1. BiLiO3 [R-3]: MACE-MPA-0 (machine-learned potential) ΔEf -1.3 eV atom⁻¹
2. AlGaInP3 [P3m1], 17% unlike-species pairs, P3m1 ordering: SCAN (remark: doubtful: it includes the strain energy of another functional's geometry) ΔE relative to the P3m1 ordered structure (33% unlike pairs) -0.616 meV atom⁻¹
3. CPb7 [Amm2]: r2SCAN ρ 9.189 g/cm^3, average nearest-neighbor distance 2.707 Å, cell parameter a 3.570 Å, length of lattice vector b 8.645 Å, unit-cell edge length c 17.13 Å
4. C4NbTa3 [Fmmm]: PBEsol density of states within about 0.4 eV of the Fermi energy 0.320 states/eV per atom
5. Na2O6SnTe [R-3]: PBEsol min. optical phonon freq. at Γ (imag. as negative) 65.03 cm⁻¹
6. Cu3S2Se2Ta [Cmm2], +2% biaxial strain parallel to (001): PBE0 calculated lowest direct band-gap energy E_dir 3.845 eV
7. Au2CuInSn4 [P2/m], uniaxial ε_[100] = +2.25%, ε⊥ = 0: MACE-MPA-0 (machine-learned potential) strain energy 3.191 meV atom⁻¹, uniaxial stress (tension positive) 1.778 GPa
8. BiSbSeTe2 [R3m]: PBE+D3(BJ) (remark: doubtful: the gap is so narrow that the bands may be crossed or inverted) calculated VBM–CBM gap 0.1 eV
9. 8H-SZn, -0.8% biaxial strain parallel to (0001): r2SCAN V/N 19 Å³/atom; vs experimental value: unstrained SZn (8-layer polytype, P63mc): volume 19.71 Å³/atom (diffraction)
10. GeO8SiSn2 [Immm], -2.25% biaxial strain parallel to (001): PBE electron band mass 0.27 m_e
11. AsIn5NP3 [P1], P1 ordered phase: PET-OMat-S (machine-learned potential) bulk modulus K 62 GPa
12. Sn3GeO8 [P2], +1% uniaxial strain along [010]: rSCAN V/N 11 Å³/atom
13. MoS3TeW [P3m1], -3% biaxial strain parallel to (0001): GW (G0W0 from LDA) calculated VBM–CBM gap 1.1 eV
14. BrClK2 [C2/m], [100], [010] shear strain component = +6.75%: PBEsol static dielectric constant 6
15. O6V2Zn [C2]: PBEsol (remark: doubtful) V/N 13 Å³/atom
16. ScBN2 [R-3m]: r2SCAN+D3(BJ)-ATM ΔEf -0.4 eV atom⁻¹
17. CoNi2PtSi4 [Pm]: PET-OMAD-S (machine-learned potential) V/N 12 Å³/atom
18. TiO2(B) [C2/m], +3% biaxial strain in the (001) plane: SevenNet-l3i5 (machine-learned potential) V/N 13 Å³/atom; vs experimental value: unstrained TiO2 (P42/mnm): volume 10.38 Å³/atom (diffraction)
19. O4ScTlZn [R3m]: r2SCAN electron band mass 0.26 m_e
20. Al2B2O7Pb [R32]: SevenNet-l3i5 (machine-learned potential) elastic stiffness constant C44 14.04 GPa, Poisson's ratio νH in the Hill approximation 0.360, longitudinal wave speed cL in a polycrystal 5.968 km/s, polycrystalline shear wave velocity 2.791 km/s, ΘD (elastic) 383.6 K
21. chalcopyrite As2SiZn [I-42d], (100)-plane biaxial strain: -3%, cell clamped out of plane: PBEsol+U electron band mass 0.33 m_e
22. Al2CoCu [P4/mmm], [100] axis strained uniaxially by +0.75%: PBE density of states within about 0.2 eV of the Fermi energy 0.358 states/eV per atom, average Fermi velocity 6.048 10⁵ m/s, spin polarisation near the Fermi level 1.14 %, maximum spin magnetic moment on a single atom 0.537 μB, strain energy 0.264 meV atom⁻¹, uniaxial stress (tension positive) 0.947 GPa
23. CoCu12La [Fm-3c]: PBE maximum spin magnetic moment on a single atom 0.940 μB
24. Hf4Zr3N7 [R-3m]: MACE-MPA-0 (machine-learned potential) (remark: without LO-TO splitting) ω_max(Γ) 470 cm⁻¹